Within vdW-DF, GaInTe2 [No. 187] (remark: doubtful: it includes the strain energy of another functional's geometry) is found to have a formation enthalpy of -0.33 eV per atom.

MgPbCs2Br6 [No. 123] was studied in PET-OMat-S (machine-learned potential), where its Voigt–Reuss–Hill shear modulus equals 8.88 GPa, its aggregate Young's modulus Y (VRH) equals 23.17 GPa, its C11 equals 41.47 GPa, its C12 equals 8.14 GPa, its C13 equals 9.46 GPa and its C33 equals 41.60 GPa.

WV2MoO10 [P-4] was studied in PET-OMat-S+D3(BJ) (machine-learned potential), where its B0 equals 22 GPa.

Within EAM (force field), Al2Cu5Ni [No. 166] is found to have a Voigt–Reuss–Hill shear modulus of 28.17 GPa, an aggregate Young's modulus Y (VRH) of 78.16 GPa, a C11 of 187.9 GPa, a C12 of 90.23 GPa, a C13 of 68.17 GPa and a C33 of 211.1 GPa.

Within PBE0@PBE, GaAl2As3 [P3m1] is found to have a calculated band gap Eg of 2.33 eV.

Mo3Ta3N4 [No. 99] (+0.5% uniaxial strain along [110]) was studied in r2SCAN, where its lowest ω_opt(Γ) (< 0 if imaginary) equals 71.42 1/cm.

Within PET-OMat-S (machine-learned potential), Sn2GeSi [No. 25] (+1% biaxial strain in the (001) plane) is found to have a lowest ω_opt(Γ) (< 0 if imaginary) of 58.49 1/cm.

MnCl2 [No. 12] (-3% biaxial strain in the (001) plane) was studied in HSE06, where its largest on-site spin moment equals 4.452 μ_B.

4H-SiC (-1.2% biaxial strain in the (0001) plane) was studied in Tersoff (force field), where its average volume per atom equals 10.1 A^3/atom. In experiments on unstrained SiC (R3m), the volume is 10.34 Å³/atom (diffraction).

Sn2ZrAg2Sr [No. 160] (-1.6% biaxial strain in the (0001) plane) was studied in PBEsol, where its strain perpendicular to the (0001) plane equals 1.845 %.

Within MACE-MPA-0+D3(BJ) (machine-learned potential), HfAl2CaO6 [No. 155] is found to have a formation enthalpy of -3.32 eV per atom.

Within PBEsol, LuLaO3 [No. 11] is found to have a formation enthalpy of -3.53 eV per atom.

Within PBE, HfW2VO8 [P2/m] (on the lattice of HfW2NbO8) is found to have a DOS within ~0.4 eV of EF of 0.512 states/eV per atom.

A sheet of MoS2 (+0.5% uniaxial strain in its plane, at right angles to a shortest lattice vector) was studied in non-SCC DFTB+LJ (tight binding) (remark: without LO-TO splitting), where its maximum zone-center phonon frequency (no LO-TO splitting) equals 726 1/cm.

Within PET-OMat-S (machine-learned potential), RuCoSi2 [No. 99] is found to have a lowest ω_opt(Γ) (< 0 if imaginary) of 148.5 1/cm.

In3Sb3SeTe8 [No. 8] was studied in PET-OMat-S+D3(BJ) (machine-learned potential), where its Voigt–Reuss–Hill shear modulus equals 13.21 GPa and its aggregate Young's modulus Y (VRH) equals 35.45 GPa.

cubic antiperovskite SnCa3O (+1.5% biaxial strain in the (001) plane, other dimensions held) was studied in MACE-MPA-0+D3(BJ) (machine-learned potential) (remark: without LO-TO splitting), where its maximum zone-center phonon frequency (no LO-TO splitting) equals 289 1/cm.

AlH3 [No. 167] (+1% uniaxial strain along [0001]) was studied in HSE06@PBE, where its calculated band gap Eg equals 3.16 eV. In the lab, unstrained AlH3 (R-3c) shows an optical gap of 3.72 eV (powder, UV-vis diffuse reflectance absorption edge).

Within HSE06@PBE, a freestanding sheet of GeTe (-1% biaxial strain in its plane) is found to have an ionization potential (IP) of 4.21 eV.

A sheet of Hf2ZrS2Se4 (+1.5% uniaxial strain in its plane, at right angles to a shortest lattice vector) was studied in r2SCAN, where its a equals 6.464 angstrom, its cell length b equals 11.40 angstrom, its average nearest-neighbor distance equals 2.608 angstrom, its z_max − z_min of the atomic positions equals 3.134 angstrom, its d_min(S–first shell) equals 2.542 angstrom and its longest S–neighbour distance in the first coordination sphere equals 2.579 angstrom.

ScInGaN3 [P3m1] was studied in PBE, where its average volume per atom equals 11.6 A^3/atom.

Within WC, In4CuAg [No. 97] is found to have a formation enthalpy of 0.00 eV per atom.

Within r2SCAN, NiRuGe4 [No. 166] (+1% uniaxial strain along [11-20]) is found to have a DOS within ~0.2 eV of EF of 0.431 states/eV per atom.

Within GFN1-xTB (tight binding), GeSi2N4 [No. 6] (-2.25% biaxial strain in the (010) plane) is found to have a calculated band gap Eg of 4.42 eV.